Calculations on BiBrSe (Pnma) with r²SCAN+rVV10 yield a ΔH_f of -0.63 eV per atom.
Calculations on La2O4Pr2Se3 (Amm2) with HSE06 yield a ΔH_f of -2.94 eV per atom.
Calculations on ScZr2Te6 (P-31m) with PBE yield a ΔH_f of -0.92 eV per atom.
Calculations on CaNi4Th3 (Pmmn) (NSP calculation) with r²SCAN+rVV10 yield a ΔH_f of -0.30 eV per atom.
Calculations on ZnSnAs2P12 (Pnma) with r2SCAN yield a ΔH_f of -0.07 eV per atom.
Calculations on GeNaNi (P4/nmm) with r²SCAN+rVV10 yield a ΔH_f of -0.21 eV per atom.
With r²SCAN+U, we obtain for CsO6TeV (P3) a ΔH_f of -1.80 eV per atom.
With r2SCAN, we obtain for InNdNi (P-62m) a ΔH_f of -0.50 eV per atom.
With r2SCAN, we obtain for IrMoP (Pnma) a ΔH_f of -0.55 eV per atom.
When Mg2Zn11 (Pm-3) is measured, the formation enthalpy is -116.5 kJ/mol, or -0.09286 eV/atom (298 K, acid solution calorimetry). With PBEsol, we obtain for Mg2Zn11 (Pm-3) a ΔH_f of -0.07 eV per atom.
With r2SCAN, we obtain for GdB3O6 (C2/c) a ΔH_f of -2.94 eV per atom.
Calculations on Cs2O2Sn (Pnma) with r²SCAN+rVV10 yield a ΔH_f of -1.58 eV per atom.
Calculations on N2ThZn (P3m1) with HSE06+D3 yield a ΔH_f of -0.96 eV per atom.
With r²SCAN+rVV10, we obtain for Cl6Cs2NaSb double perovskite (Fm-3m) a ΔH_f of -1.87 eV per atom.
With r²SCAN+rVV10, we obtain for Cs2SnBrF5 (I4mm) a ΔH_f of -2.75 eV per atom.
Calculations on Cl4NaTb (P-1) with r²SCAN+rVV10 yield a ΔH_f of -2.53 eV per atom.
Calculations on TbIrSn (P-62m) with r2SCAN yield a ΔH_f of -0.93 eV per atom.
Measurements on Ga3Nb5 (I4/mcm) find a formation enthalpy of -212 kJ/mol, or -0.275 eV per atom (give or take 0.018, by direct synthesis calorimetry). With r2SCAN, we obtain for Ga3Nb5 (I4/mcm) a ΔH_f of -0.41 eV per atom.
Calculations on Ba2HSb (P4/nmm) with r²SCAN+rVV10 yield a ΔH_f of -1.12 eV per atom.
With r²SCAN+rVV10, we obtain for AuNSr (C2/m) a ΔH_f of -0.56 eV per atom.
With HSE06+D3, we obtain for defect stannite Ga2HgS4 a ΔH_f of -0.68 eV per atom.
Calculations on MgPd2Tl (Fm-3m) with r²SCAN+rVV10 yield a ΔH_f of -0.46 eV per atom.
Calculations on Ag2BiO6Ta (R-3) with r²SCAN+rVV10 yield a ΔH_f of -1.46 eV per atom.
In the lab, LaRh (Cmcm) shows a formation enthalpy of -113 kJ/mol (298 K, high temperature calorimetry). Calculations on LaRh (P63/mmc) with PBEsol yield a ΔH_f of -0.69 eV per atom.